Calculated properties

formula & symmetry & case & theory & remark & result & expt. \\
\hline
an extra Ru atom in silicon-rich hydrogenated amorphous silicon nitride (SiN:H) with 13% H & - & charge 0, mean over cells & r2SCAN+rVV10 on r2SCAN geometries & not checked against measurements; the glass is a bond-switching model & ΔE‡ for 10 Å migration from the lowest-energy site 4.22 eV & - \\
NiAl intermetallic & Pm$\bar{3}$m, no. 221 & 1/2[1$\bar{1}$1](110) slip, normal strain of −3% across the plane (negative = compressive), σ$_{⊥}$ held at the resulting value and its work included & r2SCAN meta-GGA & not checked against measurements & γ$_{usf}$, relaxed parallel as well as perpendicular to the slip plane 969 mJ/m²; u$_{max}$/u$_{slip}$ on the γ-line, relaxed both normal to the plane and sideways 0.47 & - \\
isolated slab with 8 metal-atom layers built from bulk ferroelectric Pca21 HfO$_{2}$ in the (101) orientation & - & unpassivated film, in-plane lattice biaxially strained by +3%, c is the polar axis & r2SCAN+rVV10 & not checked against measurements; includes the effect of the field from its faces' net charge; it may have no barrier to the lower form; only metastable & slab excess energy over the equally strained bulk, divided by the combined area of both faces 2.135 J m-2; formation energy from unstrained monoclinic (P21/c) bulk 757.7 meV per cation; energy relative to the most stable structure found for this film 23 meV per cation & - \\
gas-phase reaction [AlH2(OEt)]2 → 2 AlH2(OEt) & - & - & a collision-limit estimate on CCSD(T)//PBE0-D3(BJ) & not checked against measurements & upper limit of log10 k∞ (k∞ in s⁻¹) at 200 °C -7.7; upper limit of log10 k∞ (k∞ in s⁻¹) at 300 °C -2.8; upper limit of log10 k∞ (k∞ in s⁻¹) at 400 °C 0.6 & - \\
gas-phase dissociative ionization e⁻ + TaO(OMe) → TaO⁺ + OCH3 + 2 e⁻ & - & - & ωB97M-V//ωB97X-D3(BJ) & not checked against measurements; spin-contaminated & thermochemical threshold E$_{th}$(0 K) 12.62 eV & - \\
reaction CHC(C)O* + O* → CC(C)O* + OH* on the Mo(111) surface & - & - & r2SCAN+rVV10//rev-vdW-DF2 & not checked against measurements & ΔE$_{rxn}$ (species adsorbed separately) 0.95 eV & - \\
4H-SiC & P6$_{3}$mc, no. 186 & point defect $\mathrm{Ni_{i}}$, ground-state structure at each charge state q & r2SCAN meta-GGA & not checked against measurements & triply degenerate eigenvalue of the elastic dipole tensor (q = 0, > 0 for dilatation of the crystal) 12.1 eV & - \\
pristine CoSi$_{2}$(111) terminated by a complete Si–Co–Si triple layer & - & Cl atom (bonded to Hf, and to Si of the surface; one of 2 alike) of intact adsorbed HfCl4, areal coverage of 0.91 per square nanometer & PBEsol ΔSCF on r2SCAN+rVV10 geometries & not checked against measurements; at best metastable, as a reacted form is lower & Cl 2p3/2 core-level shift (CLS) from Cl bound to Hf in gas-phase HfCl$_{4}$ after conversion to the vacuum scale by adding the adsorbate-free surface's work function -2.08 eV & - \\
diamond-cubic Ge & Fd-3m & S on Ge's site, net spin 1 μB at charge +1 and 0 μB at charge 0 & HISS & it has rearranged away from the named sites; such values missed their lab check & vertical emission energy for radiative electron capture at charge state +1 0.24 eV; vertical optical transition energy for electron ionization at q = 0 1.04 eV; vertical valence-band-to-defect transition energy, initial charge +1 0.82 eV & - \\
CH$_{3}$F(ads) on a-SiO$_{2}$, OH site density 4.1 /nm² & - & associative (non-dissociative) adsorption at 0.69 nm⁻² & rev-vdW-DF2//r2SCAN+rVV10 & the same calculation in r2SCAN+rVV10 missed its lab check; one small patch, and a learned potential made the glass; the surface is metastable, as it has a lower form & E$_{ad}$ (negative values indicate attraction to the surface) -0.50 eV & - \\
L12 TiPd$_{3}$ & - & - & DFT (PBEsol) & - & length of lattice vector a 3.867 Å & a = 3.82 Å (diffraction) \\
amorphous indium gallium zinc oxide with an atomic ratio of In:Ga:Zn = 2:1:1 & - & Ga atom (bonded to 4 O; 3.56 Å from the defect) at an O vacancy (charge +2; the missing O was bonded to 1 In, 1 Ga and 2 Zn; nearest metals Zn at 1.9 Å, In at 2.4 Å, Zn at 2.8 Å, Ga at 2.8 Å and Ga at 3.6 Å) & HSE06 on r2SCAN geometries & such values missed their lab check; a learned potential made the glass; includes a lasting rearrangement of the glass & C_Q (e²qQ/h) of ⁷¹Ga -14.3 MHz & - \\
gas-phase dissociative ionization e⁻ + GeMeCl → GeCl + CH3⁺ + 2 e⁻ & - & - & r2SCAN-D4//ωB97X-D3(BJ) & not checked against measurements & thermochemical threshold E$_{th}$(0 K) 12.67 eV & - \\
Si dangling bond back-bonded to three Si atoms near the Al$_{2}$O$_{3}$/Si(001) interface & - & 0.9 Å into the Si from interface 1, the upper (001) face of Si against Al2O3, total charge 0, reaction: Si-H + H2O → Si-OH + H2 & r2SCAN meta-GGA & one path at one site in one model; a route with other bond changes is lower; not checked against measurements & E$_{a}$,fwd 1.62 eV; reverse barrier 1.92 eV & - \\
B3-type Al$_{0.83}$Sc$_{0.17}$N with Gd at 4.17% cation-site occupancy & - & fully relaxed, single Al$_{38}$Sc$_{8}$Gd$_{2}$N$_{48}$ SQS & r2SCAN+rVV10 & not checked against measurements & unit-cell dimension a 4.487 Å & - \\
N on O's site in amorphous In-Ga-Zn oxide (In:Ga:Zn = 3:1:2) & - & at an O site originally bonded to Ga at 1.88 Å, Zn at 2.01 Å, In at 2.10 Å, In at 2.16 Å & r2SCAN meta-GGA & a learned potential made the glass; not checked against measurements, and a related check on crystals missed; a single hole may be bound too weakly; one site in one model; may include the glass's own relaxation & U_eff -0.65 eV & - \\